Crystal, Space group, System, lab value, Method, Remark, Volume per atom [Å³ per atom]
Sb3GaN4, No. 156, -, -, r²SCAN, -, 19.0
Ag2SrSeTe, No. 156, -, -, HSE, -, 27.3
C11H8BrN3O, P-1, -, "volume 10.68 Å³/atom (120 K, diffraction)", PET-OMat-S+D3(BJ) (machine-learned potential), -, 10.6
K2Na2PoTe, P4/nmm, -, -, GGA-PBEsol, -, 35.3
C4H7BrINTe2, No. 9, -, -, GGA-PBEsol, -, 15.9
C4H6Cl10Ge4, P-1, -, -, r2SCAN+D3(BJ)-ATM, -, 19.6
CrRb3Te4, No. 217, -, -, N12, -, 41.4
HgZnCuBSe4, No. 82, -0.5% uniaxial strain along [100], -, PET-OMAD-S (machine-learned potential), -, 20.5
CuAg2F4, No. 64, -, -, GGA-PBEsol, -, 15.1
YGe3, No. 63, -, -, r²SCAN, -, 20.7
BePb4S3Se2, I4/mmm, -, -, PET-OMAD-S (machine-learned potential), -, 25.3
Bi2GaTi3Zr3, No. 189, +0.8% biaxial strain in the (0001) plane, -, GGA-PBEsol, -, 20.3
SbTeSe3, No. 11, at 4.5 GPa, -, GGA-PBEsol, -, 24.3
In4Cu4Se7S, No. 44, -, -, r²SCAN, -, 24.1
Bi2AuLiSe4, No. 10, -, -, r²SCAN, -, 24.6
MgCrIn4Se8, R3m, -, -, PET-OMat-S (machine-learned potential), -, 26.4
Mo2Ta, No. 227, -, -, GGA-PBEsol, -, 16.6
SrCaZnP2, Cmc21, -, -, HSE, -, 23.5
Ni4Fe3W, No. 139, at 2 GPa, -, SevenNet-l3i5 (machine-learned potential), -, 11.6
TiHfS4, No. 82, -, -, GGA-PBEsol, doubtful, 26.0
SiSn, No. 216, +1.5% biaxial strain in the (111) plane, -, PET-OMat-S (machine-learned potential), -, 28.7
Co3Si, No. 221, no spin, -, r²SCAN, -, 10.1
NiPtCo, No. 156, -1.5% biaxial strain in the (11-20) plane, -, PET-OMat-S (machine-learned potential), -, 12.5
BaSCl, C2/m, -, -, SevenNet-l3i5 (machine-learned potential), doubtful: it relaxed to a cell whose proportions differ from the given one's by over 8%, 32.1